Simulation summary

Q: What does GGA-PBE give for Pt₂CoSi₆ (I4/mmm)?
A: The formation energy is -0.4 eV/atom.

Task: estimate the LDA (VWN) result for an ultrathin sheet of BiMnSbTe₄.
Answer: largest spin moment on one atom 4.207 μB

Q: What does GGA-PBEsol give for NaSbO₃ (R3̄) (lattice parameters set to NaBiO₃ values)?
A: The calculated band gap is 1.8 eV.
Measurements on unstrained NaSbO3 (ilmenite, R-3) find a band gap of 3.6 eV.

Q: What does MACE-MPA-0+D3(BJ) (machine-learned potential) give for InScY₂N₄ (P2/m)?
A: The lowest optical phonon at the zone centre (negative if imaginary) is 111.9 cm⁻¹.

Task: estimate the r²SCAN result for HgZnCd₄Te₆ (Pm) (+0.75% uniaxial strain parallel to [010]).
Answer: lattice constant a 7.922 Å, lattice constant b 4.616 Å, lattice constant c 11.22 Å, density 5.994 g/cm³, mean distance to the nearest neighbour 2.777 Å and shortest distance from Te to its first shell of neighbours 2.659 Å

Q: What does PBE+D3(BJ) give for Pb₂Ga₂Cd (Cmmm)?
A: The density of states within about 0.2 eV of the Fermi level is 0.496 states/eV per atom.

Task: estimate the MS2 result for rutile ReO₂.
Answer: calculated band gap 0.0 eV

Task: estimate the GGA-PBEsol result for Al₅P₂As₂Sb (I4̄m2).
Answer: formation energy -0.4 eV/atom

Q: What does PET-OMat-S (machine-learned potential) give for MoW₂Ta₂N₅ (C2)?
A: The bulk modulus is 350 GPa.

Task: estimate the GGA-PBEsol result for Pb₂Si₆C₇Ge (P3m1).
Answer: volume 14 Å³/atom

Task: estimate the GGA-PBEsol result for NbHf₂Zr (Pmm2).
Answer: density of states within about 0.2 eV of the Fermi level 1.209 states/eV per atom and mean Fermi velocity 3.048 10⁵ m/s

Q: What does GGA-PBEsol give for La2RuGaO6 (I4/m)?
A: The magnetic moment is 0.1 μB/atom.

Q: What does GGA-PBEsol give for HfZrPbSnO₆ (Imm2)?
A: The volume is 14 Å³/atom.

Q: What does GGA-PBEsol give for YAlO₃ (P3m1)?
A: The elastic constant C13 is 64.76 GPa, the elastic constant C33 is 77.76 GPa, the elastic constant C44 is 56.11 GPa, the Poisson's ratio (Hill average) is 0.349, the longitudinal speed of sound in a polycrystal is 5.652 km/s and the transverse speed of sound in a polycrystal is 2.723 km/s.
Experiment gives YAlO3 (Pnma) a longitudinal speed of sound of 8.127 km/s (isotropic value from measured K). Experiment gives YAlO3 (perovskite structure, Pnma) a transverse speed of sound of 4.57 km/s (polycrystal).

Q: What does TPSS give for SnSi₂CGe₂ (P3m1) (remark: doubtful: it includes the strain energy of another functional's geometry)?
A: The formation energy is 0.4 eV/atom.

Q: What does LDA give for VOF (R-3m)?
A: The magnetic moment is 0.7 μB/atom.